DFT results

With WC, we obtain for Nb2O5 (space group Cmmm) (-2.4% uniaxial strain along [100]) a volume per atom of 13.7 Å³/atom. In the lab, unstrained Nb2O5 (C2/c) shows a volume of 11.91 Å³/atom (diffraction).

With DFT (LDA), we obtain for cuprite Cu₂O a Poisson's ratio ν_H in the Hill approximation of 0.489, a longitudinal sound speed in the polycrystalline material of 4.844 km s⁻¹, an aggregate shear-wave velocity V_S of 0.721 km s⁻¹ and a Θ_D (elastic) of 106.5 K. Measurements on Cu2O (Pn-3m) find a Poisson's ratio of 0.453 (Cu2O type, 293 K, Hill average from single-crystal elastic constants, ultrasonic pulse), a longitudinal speed of sound of 4.5 km/s (single crystal) and a Debye temperature of 181 K (from elastic constants).

Calculations on trigonal ordered CuIn₀.₅Ga₀.₅O₂ (space group No. 164) (+1.2% biaxial strain in the (0001) plane) with PBE+U yield a computed smallest valence-to-conduction band gap at the same k-point of 1.363 eV.

Calculations on γ-InSe (space group R3m) (-0.5% biaxial strain in the (0001) plane) with PBE+D3(BJ) (remark: without LO-TO splitting) yield a top zone-centre optical mode of 224 1/cm. Experimentally, unstrained InSe (gamma (layered), R3m) has a highest zone-centre phonon of 227 cm⁻¹ (Raman).

With SevenNet-l3i5 (machine-learned potential), we obtain for cubic RhKRbF₆ (space group No. 216) a VRH shear modulus G of 6.81 GPa, a VRH Young's modulus of 17.52 GPa, a C11 of 21.22 GPa, a C12 of 9.77 GPa and a C44 of 7.66 GPa.

With RPBE, we obtain for B1 AlN a volume per atom of 8.5 Å³/atom. When AlN (P63mc) is measured, the volume is 10.43 Å³/atom (diffraction).

Calculations on cubic SnAu₂Eu (space group No. 225) (+1.2% biaxial strain in the (110) plane) with DFT-PBEsol yield a volumetric mass density of 12.59 g/cm³, a mean nearest-neighbour (NN) spacing of 3.019 Å, a smallest first-neighbour distance of europium of 3.045 Å, a longest Eu–X distance (X = first-shell neighbor) of 3.063 Å and a strain perpendicular to the (110) plane of -1.423 %.

Calculations on YSc2GaN4 (space group I-4m2) with DFT-PBE yield a volumetric mass density of 5.213 g/cm³, a mean nearest-neighbour (NN) spacing of 2.248 Å, a lattice constant a of 4.616 Å, a lattice parameter c of 9.106 Å and an average distance from the Ga site to its 6 nearest neighbors of 2.303 Å.

Calculations on cinnabar-type HgSe (-1% biaxial strain in the (0001) plane) with SevenNet-l3i5+D3(BJ) (machine-learned potential) yield a volume per atom of 25.9 Å³/atom. In the lab, unstrained HgSe (F-43m) shows a volume of 28.07 Å³/atom (diffraction).

With PET-OMat-S (machine-learned potential), we obtain for Mo4PtNi3 (space group P4/mmm) a VRH shear modulus G of 95.95 GPa, a VRH Young's modulus of 252.3 GPa, a C11 of 291.6 GPa, a C12 of 208.4 GPa, a C13 of 188.1 GPa and a C33 of 290.6 GPa.

Calculations on monoclinic Pt₃TaS₆Se₂ (space group No. 10) with DFT-PBE (remark: doubtful: it includes the strain energy of another functional's geometry) yield an E_f of -0.45 eV/atom.

Calculations on rhombohedral Ni₃FeSr₆O₁₂ (space group No. 155) with PBE+U yield a net magnetic moment μ of 0.27 μB/atom.

Calculations on rock-salt NaI (+2.4% biaxial strain in the (110) plane) with DFT-PBEsol yield an E_strained − E_unstrained of 2.685 meV atom⁻¹ and a mean biaxial stress (tension positive) of 0.692 GPa.

Calculations on tetragonal TaYO₄ (space group No. 115) with DFT-PBEsol yield a minimum optical phonon frequency ω_min at the Γ point (imaginary modes negative) of -163.2 1/cm, a mean electronic dielectric constant ε_∞ of 5.921, a directionally averaged long-wavelength refractive index of 2.433 and a n_e − n_o of -0.264.

With DFT-PBEsol, we obtain for FeN (space group I4/mmm) a net magnetic moment μ of 0.00 μB/atom.

Calculations on HfSSe (space group P21/m) (-0.8% uniaxial strain along [001]) with r2SCAN+rVV10 yield a volume per atom of 23.8 Å³/atom.

With SevenNet-0 (machine-learned potential), we obtain for Pb2HfTiO6 (space group P4mm) a volume per atom of 13.9 Å³/atom.

Calculations on Gd2WBC (space group P42/mnm) with PBE+U yield an E_f of -0.23 eV/atom.

Calculations on tetragonal Ti₂Y₂O₃S₃ (space group No. 115) with DFT (LDA) (remark: doubtful: it includes the strain energy of another functional's geometry) yield an E_f of -2.47 eV/atom.

With DFT (LDA), we obtain for hexagonal AlBe (space group No. 187) (at 8 GPa) a density of states N(E) averaged over approximately E_F ± 0.2 eV of 0.389 states/eV per atom and an average Fermi velocity of 11.31 10⁵ m/s.

With PET-OMAD-S (machine-learned potential), we obtain for HfZr3C2N2 (space group Cm) (-1.5% biaxial strain in the (001) plane) an E_strained − E_unstrained of 8.757 meV atom⁻¹ and a mean biaxial stress (tension positive) of -7.863 GPa.

Calculations on HfRhGe (space group P-62m) (at 2 GPa) with LDA (VWN) yield a computed energy gap of 0.00 eV.

Calculations on hexagonal Sn₂Fe₃Mn₃ (space group No. 187) with DFT (LDA) yield a density of states N(E) averaged over approximately E_F ± 0.2 eV of 0.995 states/eV per atom, a spin polarisation near the Fermi level of -17.49 % and a largest atomic spin magnetic moment of 2.469 Bohr magnetons.

Calculations on MoGeSi (space group I4mm) (+2% biaxial strain in the (001) plane) with PET-MAD-S 1.6 (machine-learned potential) yield a volume per atom of 14.6 Å³/atom.